First-principles data

PBEsol run on hexagonal InTiZrC in P-6m2 finished: unit cell dimension a = 3.222 Å, cell parameter along the c axis = 14.50 Å
rev-vdW-DF2 run on rhombohedral GeSb2Te4 in R3m finished: unit cell dimension a = 4.283 Å, cell parameter along the c axis = 41.23 Å, mass density = 6.288 g/cm³, average nearest-neighbor distance = 2.993 Å, avg. interlayer spacing = 13.74 Å; vs experiment: GeSb2Te4 (stable, layered, R-3m): density 6.467 g/cm³ (calculated from lattice parameters)
LDA run on rhombohedral TaVC2 in R-3m finished: unit cell dimension a = 3.035 Å, cell parameter along the c axis = 14.68 Å, mass density = 10.89 g/cm³, average nearest-neighbor distance = 2.118 Å, shortest interatomic distance = 2.098 Å
r²SCAN run on rhombohedral NbHfC2 in R-3m finished: unit cell dimension a = 3.214 Å, cell parameter along the c axis = 15.81 Å
PBE run on HfTiSi2 in P21/m, Nb substituting for Hf, 1 in 8 finished: unit cell dimension a = 5.134 Å, lattice parameter b = 3.705 Å, cell parameter along the c axis = 6.730 Å, ⟨d_NN⟩ (dopant site, 7-fold coordination) = 2.685 Å, relative change in mean atomic volume = -0.754 %
PBEsol run on YScAl2N4 in R-3m finished: unit cell dimension a = 3.112 Å, cell parameter along the c axis = 30.05 Å, mass density = 4.819 g/cm³, average nearest-neighbor distance = 2.155 Å, shortest interatomic distance = 2.114 Å
PBE run on BaCuZnAs2 in I-4m2 finished: unit cell dimension a = 4.170 Å, cell parameter along the c axis = 12.75 Å
PBE run on rhombohedral GeS in R3m, at a (0001) biaxial strain of -3% finished: unit cell dimension a = 3.684 Å
PBE+D3(BJ) run on In4TeSeS2 in R3m, Bi substituting for Te, 1 in 4 finished: unit cell dimension a = 4.000 Å, cell parameter along the c axis = 50.09 Å, ⟨d_NN⟩ (dopant site, 3-fold coordination) = 2.923 Å, relative change in mean atomic volume = -0.387 %
PBEsol run on monoclinic Rh5Ru in C2/m finished: unit cell dimension a = 11.65 Å, lattice parameter b = 2.671 Å, cell parameter along the c axis = 5.345 Å, mass density = 12.62 g/cm³, average nearest-neighbor distance = 2.650 Å, β (conventional cell) = 103.2 °
PBEsol run on hexagonal LaLi4Rb in P6/mmm finished: unit cell dimension a = 5.233 Å, cell parameter along the c axis = 8.880 Å, mass density = 1.988 g/cm³, average nearest-neighbor distance = 3.276 Å, shortest interatomic distance = 3.021 Å
PBE run on MgZnO2 in P3m1, under -1% of biaxial strain in the (0001) plane finished: unit cell dimension a = 3.267 Å, cell parameter along the c axis = 5.260 Å
PBEsol run on trigonal AlGa3In2N6 in P3m1 finished: unit cell dimension a = 3.278 Å, cell parameter along the c axis = 16.16 Å
PBE run on trigonal Al2NbTi3C2 in P3m1 finished: unit cell dimension a = 3.070 Å, cell parameter along the c axis = 13.85 Å, mass density = 4.619 g/cm³, average nearest-neighbor distance = 2.313 Å, shortest interatomic distance = 2.102 Å
r²SCAN run on rock-salt SnTe in Fm-3m finished: unit cell dimension a = 6.376 Å; vs experiment: a = 6.313 Å (300 K)
PBE run on monoclinic Al2GaInO6 in Cm finished: unit cell dimension a = 11.46 Å, lattice parameter b = 3.158 Å, cell parameter along the c axis = 6.808 Å
PBE run on NiCuAl2 in P4/mmm finished: unit cell dimension a = 2.913 Å, cell parameter along the c axis = 5.976 Å
PBEsol run on omega-phase Ti finished: unit cell dimension a = 4.512 Å, cell parameter along the c axis = 2.798 Å, mass density = 4.834 g/cm³, average nearest-neighbor distance = 2.669 Å, shortest interatomic distance = 2.605 Å; vs experiment: a = 4.613, c = 2.825 Å (5.7 K, X-ray diffraction); Ti (α, hcp, P63/mmc): density 4.51 g/cm³ (293 K)
PBE+D3(BJ) run on Hf2Sn2Se3S5 in Cm finished: unit cell dimension a = 13.03 Å, lattice parameter b = 7.352 Å, cell parameter along the c axis = 5.878 Å, mass density = 5.856 g/cm³, average nearest-neighbor distance = 2.582 Å, β (conventional cell) = 92.50 °
PBEsol run on monoclinic Al5PAs4 in Cm finished: unit cell dimension a = 13.22 Å, lattice parameter b = 3.988 Å, cell parameter along the c axis = 9.764 Å, mass density = 3.451 g/cm³, average nearest-neighbor distance = 2.425 Å, β (conventional cell) = 119.5 °
PBE run on CoNi3Si8 in P4/mmm finished: unit cell dimension a = 3.828 Å, cell parameter along the c axis = 10.81 Å
PBEsol run on K3SbSe4 in R3c finished: unit cell dimension a = 11.45 Å, cell parameter along the c axis = 13.32 Å; vs experiment: a = 11.375, c = 13.596 Å (diffraction)
PBEsol run on B5AlSb6 in P3m1 finished: unit cell dimension a = 7.517 Å, cell parameter along the c axis = 18.98 Å
r²SCAN run on rhombohedral Al2InScS6 in R3, Hg substitutional on Al (HgAl) (site 2 of 2), dopant: Hg, 25% finished: unit cell dimension a = 6.385 Å, cell parameter along the c axis = 17.14 Å, relative change in mean atomic volume = 3.946 %
r²SCAN run on monoclinic AlGa2In2Sb5 in C2, Cd substitutional on Ga (CdGa) (site 2 of 2), substitution level 1/6 finished: unit cell dimension a = 6.329 Å, lattice parameter b = 31.79 Å, cell parameter along the c axis = 4.467 Å, ⟨d_NN⟩ (dopant site, 4-fold coordination) = 2.796 Å, relative change in mean atomic volume = 0.987 %
PBE run on InSb in P3m1 finished: unit cell dimension a = 4.682 Å, cell parameter along the c axis = 7.709 Å
PBE run on orthorhombic GeSiO4 in Cmmm, F substitutional on O (FO) (next to 1 Ge and 2 Si), substitution level 1/16 finished: unit cell dimension a = 6.137 Å, lattice parameter b = 6.381 Å, cell parameter along the c axis = 2.856 Å, ⟨d_NN⟩ (dopant site, 3-fold coordination) = 2.080 Å, relative change in mean atomic volume = 4.375 %
PBE run on monoclinic MoSi3C4 in Cm, Ga substitutional on Si (GaSi) (site 5 of 6), substitution level 1/12 finished: unit cell dimension a = 20.90 Å, lattice parameter b = 3.155 Å, cell parameter along the c axis = 5.554 Å, ⟨d_NN⟩ (dopant site, 4-fold coordination) = 2.039 Å, relative change in mean atomic volume = 1.025 %
PBE run on trigonal AlInYN3 in P3m1 finished: unit cell dimension a = 3.264 Å, cell parameter along the c axis = 7.866 Å
PBE run on Hf2N2IBr, sheet finished: unit cell dimension a = 3.667 Å, vertical height h between the lowest and highest atoms = 6.748 Å
PBE run on tetragonal Ru6NbTaTi4 in I4mm finished: unit cell dimension a = 4.400 Å, cell parameter along the c axis = 18.68 Å
PBE run on orthorhombic Cr2MoSi6 in C222, vanadium substitutional on Mo, substitution level 1/4 finished: unit cell dimension a = 4.506 Å, lattice parameter b = 7.759 Å, cell parameter along the c axis = 6.422 Å, ⟨d_NN⟩ (dopant site, 10-fold coordination) = 2.540 Å, relative change in mean atomic volume = -0.614 %